Calculated properties

matlockite-type SrFI, two-dimensional structure, 1 layer; PBE+D3(BJ); cleaving energy: 0.28 J/m2
Ti6SeS5 (P-6m2), neutral nitrogen interstitial defect, 36-atom cell; GGA-PBE; near-Fermi-level density of states (DOS, window half-width ≈ 0.4 eV): 0.589 states/eV per atom
tetragonal YOCl (P4/nmm), Ba substituting for Y, 1 in 8; LDA (remark: doubtful: it relaxed to a cell whose proportions differ from the given one's by over 8%); ΔE_sub: 4.35 eV
AlTaCSi (R3m), neutral silicon vacancy defect, 28-atom cell, from the pure elements; MACE-MPA-0 (machine-learned potential); E_form: 0.72 eV
In2GaAlO6 (R3); PBE+D3; calculated largest gap near EF: 2.228 eV; calculated gap between the highest occupied and lowest unoccupied levels: 2.228 eV
Cr2Te3 (R-3); GGA-PBE; ΔEf: -0.21 eV per atom
InSe (R3m), two-dimensional structure, 2 layers; TPSS; ionization potential (IP): 5.70 eV
(100)-oriented W2CoB2 surface (Immm), 9.5 Å film; RPBE; near-Fermi-level density of states (DOS, window half-width ≈ 0.2 eV): 0.465 states/eV per atom
fcc Sc; GGA-PBEsol; volume: 23.5 Å³ per atom; vs lab value: volume = 23.41 Å³/atom (diffraction)
Pd, (10-10) film, about 9 Å thick, with Cu for the outermost Pd; r²SCAN; calculated electronic band gap: 0.00 eV
Ge2Sb4Se3Te5, two-dimensional structure; LDA (remark: doubtful); ionization potential (IP): 5.84 eV
ordered PbTe0.25S0.75 (Pm-3m); GGA-PBE; volume: 29.5 Å³ per atom
AgCuAs2S2 (Pmn21), neutral copper-on-silver antisite, 24-atom cell; PBE+D3; near-Fermi-level density of states (DOS, window half-width ≈ 0.4 eV): 0.099 states/eV per atom
Heusler ScCu2In, platinum substitutional on copper, 1 in 16; GGA-PBEsol; lattice constant a: 6.334 Å; mean dopant–neighbour distance over the 8 closest atoms: 2.770 Å; volume change per atom: 0.802 %
Au (Fm-3m), neutral carbon interstitial defect, 27-atom cell, from the pure elements; GGA-PBE (remark: doubtful); E_form: 4.14 eV
(001)-oriented C49 ZrSi2 surface, 7.3 Å film; r²SCAN (remark: doubtful); near-Fermi-level density of states (DOS, window half-width ≈ 0.2 eV): 0.357 states/eV per atom
TaNbCN (Pmm2); GGA-PBE; near-Fermi-level density of states (DOS, window half-width ≈ 0.4 eV): 0.520 states/eV per atom
wurtzite AlN; GGA-PBE (remark: doubtful: it includes the strain energy of another functional's geometry); ΔEf: -1.46 eV per atom; vs lab value: formation enthalpy = -76.5 kcal/mol (298 K)
bcc Fe (Im-3m), Nb substituting for Fe, 1 in 32; GGA-PBEsol; ΔE_sub: -0.14 eV
(10-10)-oriented 4H-SiC surface, 5.3 Å film, hydrogen-capped; LDA (remark: doubtful: it includes the strain energy of another functional's geometry); surface energy referenced to the bulk and molecular H2: -0.153 J/m2
(100)-oriented SrZrAg2Ga2 surface (Imm2), 6.4 Å film; r²SCAN; work function: 3.32 eV
(100)-oriented Ni3Sn surface (Pmmn), 8.6 Å film; MACE-MPA-0 (machine-learned potential); surface energy σ: 1.54 J/m2
tetragonal WSi2, neutral silicon vacancy defect, 27-atom cell, Si-rich; GGA-PBE; E_form: 2.47 eV
Mg3MnTe4 (P-4m2); GGA-PBE; lattice constant a: 4.575 Å; c: 12.83 Å